Calculated properties

When Na3CrO7 in Cmm2 is calculated with DFT-PBE, the volume is 17 Å³/atom.
When YAuO2 in P63/mmc, No. 194 is calculated with r²SCANh, the volume is 16 Å³/atom.
When BiOI (P4/nmm) is measured, the volume is 24.16 Å³/atom (diffraction). We ran r²SCAN+D3 on tetragonal bismuth oxyiodide in P4/nmm, No. 129 and found that its volume is 25 Å³/atom.
When Yb2GeS4 in P21/m, No. 11 is calculated with DFT-r2SCAN, the volume is 22 Å³/atom.
In the lab, SrSeO3 (P21/m) shows a volume of 15.29 Å³/atom (295 K, diffraction). When strontium selenite in P21/c, No. 14 is calculated with DFT-PBE, the volume is 17 Å³/atom.
We ran DFT-r2SCAN on Ba2TaO3N in Cmme and found that its volume is 16 Å³/atom.
When PdCu4 (P42/m) is measured, the volume is 12.44 Å³/atom (diffraction). When PdCu4 in I4/m is calculated with DFT-r2SCAN, the volume is 12 Å³/atom.
We ran DFT-PBE on LaOsGe in P4/nmm, No. 129 and found that its volume is 22 Å³/atom.
We ran r²SCAN+D4 on oxygen in C2/m, No. 12 and found that its volume is 12 Å³/atom.
When CsAu2TaTe4 in P2, No. 3 is calculated with DFT-r2SCAN, the volume is 39 Å³/atom.
We ran r²SCAN+rVV10 on LiOH·2H2O in Pm and found that its volume is 8 Å³/atom.
We ran DFT-PBE on MgMn2Ti2O8 in P-1, No. 2 and found that its volume is 12 Å³/atom.
We ran DFT-r2SCAN on CaFeNiAs2 in I-4m2 and found that its volume is 17 Å³/atom.
We ran DFT-r2SCAN on Ba2CuO2F2 in I4/mmm, No. 139 and found that its volume is 16 Å³/atom.
When La2Ni2I in P63/mmc, No. 194 is calculated with r²SCAN+rVV10, the volume is 26 Å³/atom.
When Rb2ZnSiO4 in Pc is calculated with DFT-PBE, the volume is 16 Å³/atom.
When Sr3BiBO3 in P63/mmc is calculated with DFT-PBE, the volume is 22 Å³/atom.
When PdMoF7 in Imma, No. 74 is calculated with r²SCAN+U, the volume is 17 Å³/atom.
We ran r²SCAN+U+rVV10 on sodium tetrachlorocobaltate in Pnma, No. 62 and found that its volume is 24 Å³/atom.
We ran DFT-r2SCAN on Li6IrPt2 in R-3m, No. 166 and found that its volume is 13 Å³/atom.
We ran DFT-HSE06 on SrCuTeF in P4/nmm, No. 129 and found that its volume is 21 Å³/atom.
We ran DFT-r2SCAN on DyPd2Si in Pnma, No. 62 and found that its volume is 17 Å³/atom.
When KNaTiF6 in P4/nmm is calculated with DFT-PBEsol, the volume is 16 Å³/atom.
Measurements on K2SnAs2S6 (P-3) find a volume of 25.59 Å³/atom (293 K, diffraction). We ran DFT-PBE on K2SnAs2S6 in P-3, No. 147 and found that its volume is 27 Å³/atom.